First-principles data

According to HSE, KHPOF5 (P2_1, #4) has a calculated energy band gap of 8.00 eV.
At the HSE level, NaLi3S2O8 (C2, #5) shows a calculated energy band gap of 7.59 eV.
At the r2SCAN+rVV10 level, Hg3NaO3I (R-3, #148) shows a calculated energy band gap of 1.64 eV.
According to HSE, MnF4 (Fdd2, #43) has a calculated energy band gap of 3.97 eV.
According to HSE, Ag3PSe4 (I-42m, #121) has a calculated energy band gap of 1.28 eV.
At the HSE level, PbRbCl3 (Pnma, #62) shows a calculated energy band gap of 4.99 eV.
According to r²SCAN, Cu2TiLi (P4/nmm, #129) has a calculated energy band gap of 0.00 eV.
At the HSE level, ordered Na0.8Li0.2I (Immm, #71) shows a calculated energy band gap of 4.82 eV.
According to HSE, SbF3 (R-3, #148) has a calculated energy band gap of 6.09 eV. In experiments on SbF3 (Ama2), the optical gap is 4.3 eV (UV-vis-NIR absorption edge).
At the HSE level, YSbTe (P4/nmm, #129) shows a calculated energy band gap of 0.00 eV.
According to r2SCAN+D4, Au(AsF6)F2 (P-1) has a calculated energy band gap of 2.73 eV.
At the HSE level, CsSn2Se5 (C2) shows a calculated energy band gap of 2.21 eV.